SrBe₂N₂ (strontium beryllium nitride) (I4/mcm, No. 140), (100) surface plane, 11.2 Å thick by DFT (LDA) → calculated direct band gap 1.764 eV
zinc diarsenide (P4₃2₁2, No. 96), (001) surface plane, 9.7 Å thick by HISS → calculated direct band gap 2.401 eV [experiment: bulk ZnAs2 (P21/c): band gap = 0.9 eV (298 K)]
CdPb₂SSe₂ (I4mm, No. 107), (110) surface plane, 11.9 Å thick by DFT (r2SCAN) → calculated direct band gap 1.485 eV
MgZnS2 (Pmn21) by HSE03 → calculated direct band gap 3.638 eV
TlCuZrSe₃ (thallium copper zirconium selenide) (Cmcm, No. 63), (110) surface plane, 7.4 Å thick by HISS+SOC → calculated direct band gap 2.282 eV
bismuth selenide iodide (P2₁/m, No. 11), ultrathin sheet, thickness of 2 layers by HSE06+D3 → calculated direct band gap 2.465 eV, hole effective mass (harmonic mean over directions) 1.254 mₑ [experiment: BiSeI (Pnma): smallest direct gap = 1.39 eV (film, room-temperature photoluminescence peak)]
AsLaORu (P4/nmm, No. 129), (100) surface plane, 4.1 Å thick by hybrid DFT (HSE06) → calculated direct band gap 0.672 eV
BaZnCl₄ (barium zinc chloride) (Pbcn, No. 60), (001) surface plane, 6.8 Å thick by vdW-DF2 → calculated direct band gap 4.486 eV
hexagonal lanthanum(III) bromide, (0001) surface plane, 6.7 Å thick by sX-LDA → calculated direct band gap 4.084 eV [experiment: bulk LaBr3 (P63/m): optical gap = 5.4 eV (10 K, synchrotron luminescence excitation spectra)]
Li₂TaO₃ (lithium tantalum oxide) (C2/m, No. 12), (010) surface plane, 4.4 Å thick by hybrid DFT (HSE06) → calculated direct band gap 3.341 eV
Mg3SeTe2 (Cc), (010) surface, 13.3 Å film by hybrid DFT (HSE06) → calculated direct band gap 3.257 eV
Hf2S3Se (Pm), sheet, 3 layers by DFT (LDA) → calculated direct band gap 0.832 eV
AlB₂N₃ (P6₃/mcm, No. 193), ultrathin sheet, thickness of 3 layers by hybrid DFT (HSE06) → calculated direct band gap 4.580 eV
ordered Si₀.₅Sn₀.₅ (P6₃mc, No. 186), (112̄0) surface plane, 6.3 Å thick hydrogen-passivated film by hybrid DFT (HSE06) → calculated direct band gap 2.989 eV
lithium metazirconate (Cmmm, No. 65), (100) surface plane, 6.3 Å thick by HSEsol → calculated direct band gap 3.291 eV [experiment: bulk Li2ZrO3 (C2/c): smallest direct gap = 5.5 eV (powder, UV-vis diffuse reflectance)]
tantalum mononitride (I4₁md, No. 109), (110) surface plane, 5.1 Å thick by DFT (PBEsol) → calculated direct band gap 0.518 eV
ordered Mg₀.₅Cd₀.₂₅Zn₀.₂₅Se (I4̄2m, No. 121), (100) surface plane, 14.8 Å thick by HISS → calculated direct band gap 1.858 eV
Sr2P2O7 (C2/m), (110) surface, 17.0 Å film by HSE12s → calculated direct band gap 5.918 eV
orthorhombic calcium tin oxide by HISS+SOC → calculated direct band gap 5.261 eV
ordered In₁.₅Al₀.₅O₃ (P6̄m2, No. 187), (112̄0) surface plane, 6.8 Å thick by hybrid DFT (HSE06) → calculated direct band gap 2.656 eV
LiNa₂PSe₄ (I4̄, No. 82), (100) surface plane, 14.2 Å thick by DFT (r2SCAN) → calculated direct band gap 1.880 eV
Sc₂AlN₃ (scandium aluminum nitride) (P2₁/m, No. 11) by r2SCAN+D3(BJ) → calculated direct band gap 0.799 eV
Y2BiSbO8 (Cmmm), (010) surface, 7.2 Å film by DFT (r2SCAN) → calculated direct band gap 1.236 eV
SrHfP₂ (strontium hafnium phosphide) (R3m, No. 160), (112̄0) surface plane, 9.6 Å thick by HISS → calculated direct band gap 0.617 eV